DFT results

Crystal & Symmetry & Case & expt. & Functional & Calculated band gap [eV] \\
\hline
SbTe4 & No. 124 & on the lattice of NbTe4 & - & WC & 0.00 \\
dilithium oxide (Li2O) & No. 224 & - & Li2O (Fm-3m): band gap = 8.0 eV (single crystal) & rev-vdW-DF2 & 2.73 \\
MnIrB2P2 & No. 1 & - & - & r2SCAN meta-GGA & 0.00 \\
SrHf3O6 & No. 123 & on the lattice of SrTi3O6 & - & GGA-PBEsol & 0.00 \\
AlBN2 & No. 187 & at 2 GPa & - & GW (G0W0 from PBEsol) & 3.59 \\
double perovskite Ba2CaOsO6 & - & - & - & WC & 0.00 \\
WTi3Si4 & Pm & +1% uniaxial strain along [100], other dimensions held & - & GGA-PBEsol & 0.00 \\
alpha-trisilicon tetranitride & - & +1.6% biaxial strain in the (11-20) plane & unstrained Si3N4 (P31c): optical gap = 5.6 eV (powder, diffuse reflectance edge) & GFN1-xTB (tight binding) & 5.06 \\
MgBi2TiO6 & No. 148 & +1.5% biaxial strain in the (0001) plane & - & GLLB-SC & 4.43 \\
Ru2Ir2Co & No. 160 & - & - & r2SCAN meta-GGA & 0.00 \\
Sn2GeTe3 & No. 164 & +3.6% shear strain between [1-100] and [0001] & - & optB88-vdW & 0.25 \\
AlB5P6 & No. 187 & - & - & HSE06 hybrid DFT & 1.01 \\